DFT results

crystal; space group; system; lab value; functional; remark; result
TaTi3Se8; P-3m1; neutral Se vacancy (site 2 of 4), 36-atom cell; -; PBE+D3(BJ); -; density of states within about 0.4 eV of the Fermi level 0.464 states/eV per atom
CuAlTe2; R-3m; neutral H interstitial, 28-atom cell; -; PBE+D3; -; density of states within about 0.4 eV of the Fermi level 0.365 states/eV per atom
N5TiZr4; R-3m, rhombohedral; S substitutional on N (SN) (site 2 of 3), S doping level: 6.67%; -; DFT-LDA; -; density of states within about 0.4 eV of the Fermi level 0.373 states/eV per atom
ZrHO; F-43m; -; -; TPSS; doubtful; density of states within about 0.4 eV of the Fermi level 0.689 states/eV per atom
C2GeSi3; Pmm2, orthorhombic; -; -; TPSS; -; density of states within about 0.4 eV of the Fermi level 0.130 states/eV per atom
Ba2CsKNa8; P3m1, trigonal; -; -; DFT (PBE); -; density of states within about 0.4 eV of the Fermi level 0.753 states/eV per atom
Al2Ge2La; P-3m1, trigonal; In substitutional on Ge (InGe), substituted fraction x = 1/12; -; DFT (PBEsol); -; density of states within about 0.4 eV of the Fermi level 0.350 states/eV per atom
Se6Sn2Ti; R-3, rhombohedral; neutral Se vacancy (VSe), 36-site supercell; -; PBE+D3(BJ); -; density of states within about 0.4 eV of the Fermi level 0.379 states/eV per atom
PdAu; R-3m; Pt substituting for Pd, under +0.8% of biaxial strain in the (0001) plane ({111} on the underlying cubic axes), 1 in 16; -; DFT (PBEsol); -; density of states within about 0.4 eV of the Fermi level 0.664 states/eV per atom
Cd13K; Fm-3c, cubic; Mg substitutional on Cd (MgCd) (12-fold site), substituted fraction x = 1/26; -; DFT (PBEsol); doubtful: the k-mesh, or the interpolation on it, may be too coarse; density of states within about 0.4 eV of the Fermi level 0.227 states/eV per atom
Li4Au2SiSn; R3m; neutral Au vacancy (11-fold site), 32-atom cell; -; SCAN; -; density of states within about 0.4 eV of the Fermi level 0.254 states/eV per atom
Nb5Te4; I4/m; -; -; DFT-LDA; -; density of states within about 0.4 eV of the Fermi level 0.623 states/eV per atom
AsGa3Sb2; P3m1, trigonal; -; -; DFT (PBE); -; density of states within about 0.4 eV of the Fermi level 0.052 states/eV per atom
AuCuSn8; C222, orthorhombic; Fe substitutional on Cu (FeCu), substituted fraction x = 1/4; -; DFT (PBE); -; density of states within about 0.4 eV of the Fermi level 0.452 states/eV per atom
Ag; Fm-3m; -; shear modulus = 29 GPa (fcc), Young's modulus = 83 GPa (bulk reference value), C11 = 124 GPa (fcc, 298 K), C12 = 89.7 GPa (single crystal, 293 K, isothermal), C44 = 46.1 GPa; WC; -; "density of states within about 0.4 eV of the Fermi level 0.272 states/eV per atom; shear modulus (Hill average) 30.79 GPa; Young's modulus (Hill average) 85.20 GPa; elastic constant C11 139.4 GPa; elastic constant C12 112.9 GPa; elastic constant C44 53.62 GPa"
C2Hf2NNb2P; I4/mmm, tetragonal; F substitutional on N (FN), substituted fraction x = 1/4; -; DFT (PBE); -; density of states within about 0.4 eV of the Fermi level 0.422 states/eV per atom
HgNbSnTa5; Pmm2, orthorhombic; -; -; DFT (PBE); doubtful; density of states within about 0.4 eV of the Fermi level 1.201 states/eV per atom
SnCdTe2; R-3m; neutral Cd vacancy, 28-atom cell; -; DFT (PBEsol); doubtful; density of states within about 0.4 eV of the Fermi level 0.312 states/eV per atom
S7TeV2W2; P3m1, trigonal; P substitutional on S (P_S) (site 7 of 7), P doping level: 14.3%; -; DFT-LDA; -; "density of states within about 0.4 eV of the Fermi level 0.637 states/eV per atom; net spin moment of the cell 0.001 μB; largest spin moment on one atom 0.001 μB"
MoNbS4; -; Bi substitutional on Mo (BiMo) in a sheet, 25% Bi-doped, at an in-plane biaxial strain of -1%; -; GFN1-xTB (tight binding); -; density of states within about 0.4 eV of the Fermi level 0.434 states/eV per atom
SnGe7Si2; R3m; -; -; DFT-LDA; -; density of states within about 0.4 eV of the Fermi level 0.072 states/eV per atom
MgZn; P63/mmc, hexagonal; -; -; DFT (PBEsol); -; density of states within about 0.4 eV of the Fermi level 0.334 states/eV per atom
MoO3SW; Amm2, orthorhombic; -; -; DFT (r2SCAN); -; density of states within about 0.4 eV of the Fermi level 0.419 states/eV per atom
Hf3CN2; P-3m1; O substituting for N, 1 in 8; -; DFT (r2SCAN); -; density of states within about 0.4 eV of the Fermi level 0.255 states/eV per atom